| crystal | symmetry | system | functional | remark | result | lab value |
|---|---|---|---|---|---|---|
| hexagonal gallium(II) sulfide (GaS) | P63mc | - | PBE0@PBE | - | computed band gap E_g 2.89 eV | GaS (beta polytype, hexagonal, P63/mmc): band gap = 2.59 eV (77 K) |
| cubic RuSi2 | Fm-3m | - | LAK | - | average DOS within approximately ±0.4 eV of the Fermi level 0.601 states/eV per atom | - |
| copper (Cu) | - | (001) facet, film thickness 10.9 Å | PBEsol | - | average DOS within approximately ±0.2 eV of the Fermi level 0.337 states/eV per atom | - |
| silver subfluoride (Ag2F) | P-3m1 | neutral Ag interstitial, 27-atom cell | PBEsol | - | average DOS within approximately ±0.4 eV of the Fermi level 0.147 states/eV per atom | - |
| CrMnAs2 | - | (010) film, about 12 Å thick (on the ordered crystal's own axes), with V for the outermost Cr | r2SCAN | - | average DOS within approximately ±0.2 eV of the Fermi level 0.721 states/eV per atom; spin polarisation near the Fermi level 12.97 %; maximum atom-resolved spin moment 2.695 μB | - |
| cubic tungsten trioxide (WO3) | Pm-3m | F incorporated on the O sublattice, 1 out of 24 | PBE | - | lattice parameter a 3.826 Å; mean distance between the dopant and its 2 nearest neighbours 2.011 Å; ΔV/V (per-atom volumes) 0.385 % | - |
| monoclinic Hf2CoNi3Si4 | Cm | - | PBEsol | - | mean atomic volume 13.2 Å3/atom | - |
| orthorhombic hafnium oxide (HfO2) | Pca21 | (100) facet, film thickness 5.2 Å | SCAN | doubtful: it includes the strain energy of another functional's geometry | surface energy per unit area 1.44 J/m2 | - |
| rock salt hafnium nitride(001) slab | Fm-3m | film thickness 9.1 Å | r2SCAN+SOC | - | workfunction 2.19 eV | HfN (Fm-3m): work function = 3.7 eV |
| AuBe5-type ZrCu5 | - | neutral B at an interstitial site, supercell of 24 atoms | LDA | - | average DOS within approximately ±0.4 eV of the Fermi level 0.392 states/eV per atom | - |
| ZnPbCl6 | - | freestanding sheet | PBEsol | - | hole effective mass (harmonic mean over directions) 3.819 m_e | - |
| monoclinic RbBSe3(001) slab | P21/c | film thickness 11.9 Å | PBE | - | valence band maximum below the vacuum level 4.47 eV | - |
| monoclinic MgSnO2 | Pm | In incorporated on the Mg sublattice (site 2 of 3), 1 out of 6 | r2SCAN+rVV10 | doubtful: the k-points may have missed a band edge, or a crossing of bands | computed widest DOS gap near the Fermi level E_F 0.598 eV | - |
| monoclinic WTeS | Cm | - | LDA | doubtful: it includes the strain energy of another functional's geometry | energy relative to the composition-weighted average of WS2 and WTe2 in their R3m forms 36.31 meV atom⁻¹ | - |
| sudburyite (PdSb) | P63/mmc | (11-20) surface, 4.1 Å film | PET-OMAD-S (machine-learned potential) | - | surface energy per unit area 0.73 J/m2 | - |
| rhombohedral YLuAl2O6 | R3 | - | PBEsol | - | mean atomic volume 11.1 Å3/atom | - |